With DFT-PBEsol, we obtain for Ti4Ru2Fe4Ir2Zn3Ga (Fmm2) (at 6 GPa) a D(E) averaged from about 0.4 eV below to about 0.4 eV above E<sub>F</sub> of 0.899 states/eV per atom, a spin polarization P close to the Fermi level of -54.30 % and a max. atomic spin moment m<sub>s</sub> of 1.298 Bohr magnetons.
Calculations on Ag1 Br1 Sr1 Te1 (P4/nmm, tetragonal) (on the lattice of SrAgTeCl) with DFT-HSE06 yield a calculated E<sub>g</sub> (direct) of 2.317 eV and a hole eff. mass (directional harmonic avg.) of 0.535 m0.
Calculations on B2 Ga1 N4 Sc1 (I-4m2, tetragonal) with vdW-DF3-opt1 yield a calculated E<sub>gap</sub> of 0.52 eV.
With DFT-HSE06, we obtain for Mg1 O6 Sc2 Si1 (P-6m2, hexagonal) a calculated E<sub>gap</sub> of 3.68 eV.
With DFT (LDA), we obtain for Co6TiSi4 (P-6m2) (at 4 GPa) a D(E) averaged from about 0.4 eV below to about 0.4 eV above E<sub>F</sub> of 0.738 states/eV per atom.
Calculations on CrIr7 (Fm-3m) (+3% biaxial strain in the (111) plane) with MS-PBEl yield a magnetization M of 0.24 Bohr magnetons per atom.
Calculations on C2 F2 O4 Xe1 (C2/m, monoclinic) (at 1 GPa) with HSE06+D3(BJ) (remark: doubtful) yield a hole eff. mass (directional harmonic avg.) of 4.996 m0.
With SCAN+rVV10, we obtain for BiInS3 (R3m) a conduction-band effective mass of 0.25 m0.
As measured, unstrained O2 Sn1 (rutile, P42/mnm) has a band gap of 3.8 eV (powder, UV-vis-NIR diffuse reflectance). With DFT-HSE06, we obtain for O2 Sn1 (Pnma, orthorhombic) (on the lattice of PbO2) a calculated E<sub>gap</sub> of 1.62 eV.
With TASK, we obtain for O3 S1 (P6<sub>3</sub>22, hexagonal) a photon energy at which the absorption coefficient reaches 10 μm⁻¹ of 2.952 eV, an optical reflectivity at a wavelength of 589 nm of 16.57 %, a real part of the complex refractive index at 589 nm of 2.361, an extinction coefficient k at 589 nm of 0.151, a real part of the complex refractive index at 193 nm of 2.123 and an extinction coefficient k at 193 nm of 0.339.
Calculations on HfNb2P (Cmcm) with HSEsol yield a calculated E<sub>gap</sub> of 0.00 eV.
Calculations on La2 Mo1 O6 (I-42m, tetragonal) (at 6 GPa) with DFT-HSE06 yield a photon energy at which the absorption coefficient reaches 10 μm⁻¹ of 5.521 eV, an optical reflectivity at a wavelength of 589 nm of 11.88 %, a real part of the complex refractive index at 589 nm of 2.052, an extinction coefficient k at 589 nm of 0.000, a real part of the complex refractive index at 193 nm of 2.039 and an extinction coefficient k at 193 nm of 0.925.
With PBEsol+SOC, we obtain for Ag1 Ni3 (Pmm2, orthorhombic) a calculated E<sub>gap</sub> of 0.00 eV.
With BEEF-vdW, we obtain for Cu1 Mg5 (P4/mmm, tetragonal) an atomic volume of 20.6 Å3/atom.
Calculations on Bi1 Lu5 S4 (Immm, orthorhombic) with DFT-PBEsol yield a minimum optical phonon frequency ω<sub>min</sub> at the Γ point (imaginary modes negative) of 39.39 cm^-1.
Calculations on Hf1 S3 Se3 Ti1 Zr1 (Cm, monoclinic) with rev-vdW-DF2 yield a formation energy per atom of -1.45 eV atom⁻¹.
Calculations on Bi1 Nb2 Te3 (P-3m1, trigonal) with vdW-DF-cx yield a D(E) averaged from about 0.4 eV below to about 0.4 eV above E<sub>F</sub> of 0.850 states/eV per atom.
Calculations on Cl6 Pb1 Ra1 (R-3, rhombohedral) with DFT-PBEsol yield a minimum optical phonon frequency ω<sub>min</sub> at the Γ point (imaginary modes negative) of 33.33 cm^-1.
Calculations on Ca1 Fe1 Ni1 Si2 (I-4m2, tetragonal) (-3% biaxial strain in the (001) plane) with DFT (LDA) yield a D(E) averaged from about 0.2 eV below to about 0.2 eV above E<sub>F</sub> of 0.453 states/eV per atom.
With HSE06+D3, we obtain for Br3 H1 Si1 (P6<sub>3</sub>, hexagonal) (at 8 GPa) an atomic volume of 20.8 Å3/atom.
With DFT-PBEsol, we obtain for Cd1 N2 Ti1 (P3m1, trigonal) a calculated E<sub>gap</sub> of 0.68 eV.
Calculations on NpAlGa (P6/mmm) (P6/mmm order with 40% unlike pairs) with PET-OMat-S (machine-learned potential) yield a configurational energy relative to the ordered P6/mmm structure containing 20% unlike pairs of -4.564 meV atom⁻¹.
With DFT-HSE06, we obtain for La4 P1 S1 Te2 (P2/m, monoclinic) a D(E) averaged from about 0.2 eV below to about 0.2 eV above E<sub>F</sub> of 0.346 states/eV per atom, a polycrystalline shear modulus in the Voigt-Reuss-Hill approximation of 38.93 GPa, a modulus of elasticity (Hill average) of 98.03 GPa, a ν<sub>H</sub> of 0.259, a polycrystalline longitudinal sound velocity of 4.439 km s⁻¹ and a polycrystalline transverse sound velocity of 2.532 km s⁻¹.
With MS0, we obtain for Au2 Ni1 Pd3 (P4/mmm, tetragonal) a magnetization M of 0.28 Bohr magnetons per atom.